Calculated properties

compound, symmetry, theory, remark, enthalpy of formation [eV per atom], measured
ZrTi2Mo3N6, P3m1, SevenNet-l3i5 (machine-learned potential), -, -0.92, -
SbB5N6, P-6m2, DFT-LDA, doubtful: it includes the strain energy of another functional's geometry, 0.31, -
YMnGa, P4/nmm, PET-OMat-S (machine-learned potential), -, -0.33, -
BiTiO3, R3m, TPSS, doubtful: it includes the strain energy of another functional's geometry, -2.07, -
ZnPbAl, P4mm, SevenNet-0 (machine-learned potential), -, 0.15, -
FeCo2Mn2, I4/mmm, MACE-MPA-0 (machine-learned potential), -, 0.03, -
LaZn, Pm-3m, DFT (PBEsol), -, -0.28, "formation enthalpy -0.3109 eV/atom (powder, 298 K, solution calorimetry in liquid tin)"
FeNi2, Cmmm, DFT (PBE), -, -0.07, -
TaTiN, P4/nmm, DFT (r2SCAN), doubtful: it includes the strain energy of another functional's geometry, -0.91, -
In2GaP2Sb, P3m1, PET-MAD-S 1.6+D3(BJ) (machine-learned potential), -, -0.28, -
Y2V2AlSb, Amm2, RPBE, not the ground state; doubtful: it includes the strain energy of another functional's geometry, -0.24, -
ZnIn2Se4 (zinc indium selenide), Aem2, DFT (PBEsol), -, -0.56, -